Simulation summary

geikielite (MgTiO3) in R-3 by optB86b-vdW -> volume per atom 10.3 Å3/atom [experimental value: volume 10.26 Å³/atom (diffraction)]
YVO8Se2 in Aem2, #39 by r2SCAN+rVV10 -> density 4.70 g/cm³, energy relative to competing phases 1 meV atom⁻¹, cohesive energy 5.17 eV/atom [experimental value: YVO8Se2 (phase not stated): density 4.571 g/cm³ (orthorhombic, space group Amb2 setting, X-ray diffraction)]
WYN2 in P-1, #2 by r2SCAN -> elastic shear modulus 153 GPa, modulus of elasticity in tension 382 GPa
Zn2Li3SbO6 in C2/m, #12 by r2SCANh, of the electrons alone, at long wavelengths -> birefringence 0.140, optical refractive index 1.856
ZnCu2GeTe2S2 in C2, #5 by r2SCAN with independent particles and HSE06's gap, at long wavelengths -> Δn(ω→0) in the IPA 0.251, long-wavelength refractive index (IPA) 3.15
AlV2B6 in P6/mmm, #191 by r2SCAN -> magnetization M 0.00 Bohr magnetons per atom
Ti2GeSi in P2_1/m, #11, (11-2) surface plane by r2SCAN -> WF 4.11 eV
Cu5MgO8 in I-4m2 by r2SCAN+U -> thermal-conductivity-weighted median phonon mean free path Λ50 at 300 K (Boltzmann transport, r2SCAN with Hubbard U) 95.9 nm, r2SCAN+U BTE 4ph share of heat-carrying phonon scattering at T = 300 K 7.5 %, gain in phonon thermal conductivity at 300 K with a single isotope per element (r2SCAN with a Hubbard U) 1.02 %
GaTi3C4 in Pm-3m, #221, (211) surface plane by r2SCAN -> surface formation energy 1.83 J/m^2
SrLaSn6 in R-3m by r2SCAN -> density 6.87 g/cm³, energy relative to competing phases 46 meV atom⁻¹, cohesive energy 3.59 eV/atom, DOS(EF) 0.53 per eV per atom
SrAu2Al2 in P4/nmm by r2SCAN -> magnetization M 0.00 Bohr magnetons per atom
NbMg2N2 in P-3m1, #164 by r2SCAN+rVV10 -> density 4.50 g/cm³, energy relative to competing phases 164 meV atom⁻¹, cohesive energy 4.95 eV/atom, DOS(EF) 0.40 per eV per atom